DFT results

[GW (G0W0 from PBE)] MoSSe (P6̄m2, hexagonal), at 3 gigapascals: calculated E_g^dir = 1.475 eV
[RPBE] titanium carbide (P6₃/mmc, hexagonal): electronic DOS in a window of about ±0.2 eV centered on the Fermi energy = 0.119 states/eV per atom, G_H = 78.13 GPa, Hill Young's modulus E_H = 205.7 GPa, second-order elastic constant C11 = 244.0 GPa, second-order elastic constant C12 = 190.0 GPa, second-order elastic constant C13 = 84.94 GPa [measured: TiC (Fm-3m): shear modulus = 186 GPa (single crystal, 298 K), Young's modulus = 462 GPa (5% porosity)]
[PBE+U] GdRh₂Ni₈Si₂ (P4/nmm, tetragonal): formation energy = -0.4 eV per atom
[PBE] GaAl2NAs2 (P3m1): formation energy = -0.3 eV per atom
[r2SCAN] AuIn (P4/mmm, tetragonal): mean atomic volume = 21 Å^3/atom
[PBE] FeCoO3 (R-3): electronic DOS in a window of about ±0.2 eV centered on the Fermi energy = 0.808 states/eV per atom, spin polarization P close to the Fermi level = 4.85 %, maximum spin magnetic moment on a single atom = 3.294 Bohr magnetons
[HSE06@PBE] PtPdSe₄ (P2₁/c, monoclinic): calculated bandgap energy = 0.8 eV
[PBE] Pb₂HfRuO₆ (C2/m, monoclinic): average distance from the Pb site to its 12 nearest neighbors = 2.874 Å
[optB88-vdW] PbZnSiS4 (R3m), at 3 GPa: electronic DOS in a window of about ±0.2 eV centered on the Fermi energy = 0.311 states/eV per atom
[r2SCAN] PbCaRu₂O₆ (I4̄2m, tetragonal): electronic DOS in a window of about ±0.2 eV centered on the Fermi energy = 0.325 states/eV per atom, spin polarization P close to the Fermi level = -81.38 %, maximum spin magnetic moment on a single atom = 1.443 Bohr magnetons
[r2SCAN] BaLaAlO₄ (I4mm, tetragonal), at the lattice parameters of SrLaAlO₄: lowest Γ-point phonon frequency excluding acoustic modes (imaginary reported as negative) = 124.5 1/cm
[HSE06] Y₃ScIn₄Ga₄N₁₂ (P3m1, trigonal), at the lattice parameters of Y₃ScIn₄Al₄N₁₂: calculated bandgap energy = 2.6 eV
[MACE-MPA-0 (machine-learned potential)] CdIn₂GeO₆ (P6̄m2, hexagonal): formation energy = -1.5 eV per atom
[PBEsol] elpasolite CLYC, +1% [110] uniaxial strain: calculated E_g^dir = 4.828 eV [measured: unstrained Cs2LiYCl6 (Fm-3m): band gap = 7.5 eV (estimate from optical spectroscopy)]
[PBE] MgSnO2 (Cm): mean atomic volume = 16 Å^3/atom
[WC] Al₃P₂As (P3m1, trigonal): hole effective mass m_h* harmonically averaged over directions = 0.312 m₀
[HSE06@PBE] spinel sodium tungstate: calculated bandgap energy = 6.5 eV
[r2SCAN] cubic BTO: mean atomic volume = 13 Å^3/atom [measured: volume = 13.61 Å³/atom (diffraction)]
[PBE] TiTa2IrCo8 (Cm), +2% biaxial strain in the (001) plane, other dimensions held: electronic DOS in a window of about ±0.4 eV centered on the Fermi energy = 1.211 states/eV per atom, energy relative to the unstrained structure = 16.93 meV atom⁻¹, mean biaxial stress (tension positive) = 10.74 GPa
[PBE+U] GdNi₁₀Si₂ (Immm, orthorhombic): mean atomic volume = 12 Å^3/atom
[GW (G0W0 from PBE)] ordered Sc₀.₅Al₀.₅N (P4/mmm, tetragonal), (110)-plane biaxial strain: +2%, cell clamped out of plane: calculated bandgap energy = 1.8 eV
[LDA] ordered Ta₀.₅Nb₀.₅N (P321, trigonal) (remark: doubtful: it includes the strain energy of another functional's geometry): formation energy = -1.6 eV per atom
[PBE] double perovskite Sr₂NiTeO₆ (C2/m, monoclinic), at the lattice parameters of Sr₂ZnTeO₆: magnetic moment per atom = 0.2 μB per atom
[LDA] Ru₂Ge₃ (P4̄c2, tetragonal), (001)-plane biaxial strain: +0.75% (remark: doubtful: the gap is so narrow that the bands may be inverted): hole effective mass m_h* harmonically averaged over directions = 0.282 m₀
[PBE] Al4PSb3 (Pmm2) (remark: doubtful): hole effective mass m_h* harmonically averaged over directions = 0.334 m₀
[PBEsol] Sr2RuSnO6 (C2/m): electronic DOS in a window of about ±0.2 eV centered on the Fermi energy = 0.500 states/eV per atom, spin polarization P close to the Fermi level = -99.47 %, maximum spin magnetic moment on a single atom = 1.379 Bohr magnetons
[WC] FeVO4 (Cmcm): maximum spin magnetic moment on a single atom = 3.769 Bohr magnetons [measured: FeVO4 (P-1): ordered moment = 4.51 μB (for Fe, the largest of three sites, along the ellipse's major axis, at 2 K, by neutron diffraction)]
[LDA] VBiAl₂O₆ (R3, rhombohedral): formation energy = -2.5 eV per atom
[PBEsol] lutetium hafnate pyrochlore: mean atomic volume = 12 Å^3/atom
[PBE] Sc₂GaN₃ (P3̄m1, trigonal), at the lattice parameters of Sc₂AlN₃: second-order elastic constant C13 = 115.4 GPa, second-order elastic constant C33 = 456.1 GPa, second-order elastic constant C44 = 102.5 GPa, polycrystalline Poisson's ratio ν (Hill average) = 0.272, longitudinal sound velocity v_l (polycrystalline) = 8.721 km/s, aggregate shear-wave velocity V_S = 4.884 km/s
[PBE] ordered Sn₀.₃₇₅Si₀.₁₂₅Ge₀.₅ (Cm, monoclinic), (001)-plane biaxial strain: +1%: longest Sn–neighbour distance in the first coordination sphere = 2.818 Å, strain along the (001) plane normal = -0.682 %
[PET-MAD-S 1.6 (machine-learned potential)] Nb5C2N3 (R-3m), +0.5% biaxial strain in the (10-10) plane: mean atomic volume = 11 Å^3/atom